{"formula": "Ga8As7N", "sg": "F-43m, no. 216", "xc": "r2SCAN meta-GGA", "bulk modulus [GPa]": 77}
{"formula": "Fe4Lu2GeSiC2", "sg": "Amm2, no. 38", "xc": "r2SCAN meta-GGA", "bulk modulus [GPa]": 144}
{"formula": "RhMnGe", "sg": "P63/mmc, no. 194", "xc": "r2SCAN meta-GGA", "bulk modulus [GPa]": 158}
{"formula": "CoMnO2", "sg": "Pna21", "xc": "r2SCAN+U", "bulk modulus [GPa]": 130}
{"formula": "Ru3PaB", "sg": "Pm-3m, no. 221", "xc": "r2SCAN meta-GGA", "bulk modulus [GPa]": 250}
{"formula": "CdHf2B3", "sg": "P-3m1, no. 164", "xc": "r2SCAN meta-GGA", "bulk modulus [GPa]": 163}
{"formula": "OsRhPb2O6", "sg": "C2/m, no. 12", "xc": "r2SCAN meta-GGA", "bulk modulus [GPa]": 180}
{"formula": "Cr2Fe2O9", "sg": "C2/m, no. 12", "xc": "r2SCAN+U+rVV10", "bulk modulus [GPa]": 63}
{"formula": "CdCoFe2V2O10", "sg": "Pmn21", "xc": "r2SCAN meta-GGA", "bulk modulus [GPa]": 90}
{"formula": "Cd3Ni2Mn3O8", "sg": "C222", "xc": "r2SCAN+U", "bulk modulus [GPa]": 165}
{"formula": "FeSb2 (iron diantimonide)", "sg": "Pnnm, no. 58", "experiment": "bulk modulus 84 GPa (orthorhombic marcasite-type, high-pressure compression experiment)", "xc": "r2SCAN meta-GGA", "bulk modulus [GPa]": 78}
{"formula": "MnZrLuB6", "sg": "P6mm, no. 183", "xc": "r2SCAN meta-GGA", "bulk modulus [GPa]": 201}
{"formula": "AlFe3F12", "sg": "C2, no. 5", "xc": "r2SCAN+U", "bulk modulus [GPa]": 63}
{"formula": "ScCu2NaF8", "sg": "I422, no. 97", "xc": "r2SCAN+U", "bulk modulus [GPa]": 85}
{"formula": "RhAcO3", "sg": "Pnma, no. 62", "xc": "r2SCAN meta-GGA", "bulk modulus [GPa]": 175}
{"formula": "PdNi2Co2As", "sg": "Cmcm, no. 63", "xc": "r2SCAN meta-GGA", "bulk modulus [GPa]": 188}
{"formula": "Cu2Sc2O5", "sg": "P21/m", "xc": "r2SCAN+U", "bulk modulus [GPa]": 140}
{"formula": "cubic antiperovskite Ca3PN", "xc": "r2SCAN meta-GGA", "bulk modulus [GPa]": 69}
{"formula": "Fe2Cu2TeSe3", "sg": "C2, no. 5", "xc": "r2SCAN meta-GGA", "bulk modulus [GPa]": 66}
{"formula": "DyFeO3 (dysprosium orthoferrite)", "sg": "R3c, no. 161", "xc": "r2SCAN meta-GGA", "bulk modulus [GPa]": 150}
{"formula": "Fe2Mn2Nb2Si5", "sg": "Ibam, no. 72", "xc": "r2SCAN meta-GGA", "bulk modulus [GPa]": 166}
{"formula": "Cr3Pt2O7", "sg": "P3, no. 143", "xc": "r2SCAN meta-GGA", "bulk modulus [GPa]": 210}
{"formula": "In18As15S4", "sg": "R3, no. 146", "xc": "r2SCAN+rVV10", "bulk modulus [GPa]": 48}
{"formula": "GaMn2C", "sg": "R-3m, no. 166", "xc": "r2SCAN meta-GGA", "bulk modulus [GPa]": 166}